## half-Heusler IrTiAs in F4̄3m, cubic, under 2 GPa pressure
SevenNet-0 (machine-learned potential) results
lowest optical phonon at the zone centre (negative if imaginary): 147.4 cm⁻¹

## BaCO₃ (barium carbonate) in R3m, rhombohedral, (0001) biaxial strain, ε = -0.5%
MACE-MPA-0+D3(BJ) (machine-learned potential) results
energy relative to the unstrained cell: 0.262 meV/atom
mean in-plane stress, positive in tension: -0.543 GPa

## Al₂GaP₃ in Immm, orthorhombic
rev-vdW-DF2 results
volume: 17 Å³ per atom

## LaSi₂NbO₈ in I4̄, tetragonal
r2SCAN+rVV10 results
volume: 11 Å³ per atom

## Fe₂Pt₅Mn in I4/mmm, tetragonal
PET-OMat-S (machine-learned potential) results
remark: not the ground state
lowest optical phonon at the zone centre (negative if imaginary): 70.90 cm⁻¹

## AlNiCo₂ in P4/mmm, tetragonal, under 6 GPa pressure
EAM (force field) results
remark: doubtful: it relaxed to a cell whose proportions differ from the given one's by over 8%
volume: 12 Å³ per atom

## MgSn5 in P-62m, +2.25% uniaxial strain along [0001], other dimensions held
PET-MAD-S 1.6 (machine-learned potential) results
remark: without LO-TO splitting
top optical phonon: 141 cm⁻¹

## HfTe in P6₃mc, hexagonal
PET-OMat-S (machine-learned potential) results
energy of formation: -0.2 eV per atom

## AlGa₃N₂SbP in Cm, monoclinic
revTPSS results
remark: doubtful: it includes the strain energy of another functional's geometry
energy of mixing from Ga3AlN2P2 and Ga3AlN2Sb2 in the Cmm2 structure: 76.94 meV/atom

## ordered Sc₀.₄Ga₀.₆N in Imm2, orthorhombic
PET-MAD-S 1.6 (machine-learned potential) results
volume: 13 Å³ per atom

## Al₆InP₇ in Imm2, orthorhombic
MACE-MPA-0 (machine-learned potential) results
shear modulus (Hill average): 42.50 GPa
Young's modulus (Hill average): 110.5 GPa
Poisson's ratio (Hill average): 0.300
Vickers hardness (empirical estimate): 6.418 GPa
longitudinal speed of sound in a polycrystal: 7.390 km/s
transverse speed of sound in a polycrystal: 3.948 km/s

## P (elemental phosphorus) in Amm2, orthorhombic, (001) biaxial strain, ε = +1%
HSE06+D3(BJ) results
calculated band gap: 1.6 eV
measured: unstrained P (orthorhombic layered black phosphorus, Cmce): band gap 0.3 eV (electrical measurements)

## AuRuHf₂ in Fm3̄m, cubic
PBEsol results
energy of formation: -0.5 eV per atom

## TiZr₂Si₆ in C222, orthorhombic
vdW-DF2 results
volume: 17 Å³ per atom

## Ni₅AsTe₂ in I4/mmm, tetragonal
vdW-DF-cx results
remark: doubtful: it includes the strain energy of another functional's geometry
energy of formation: -0.2 eV per atom

## ordered AlAs₀.₅Sb₀.₅ in P3m1, trigonal
PBEsol results
remark: without LO-TO splitting
top optical phonon: 354 cm⁻¹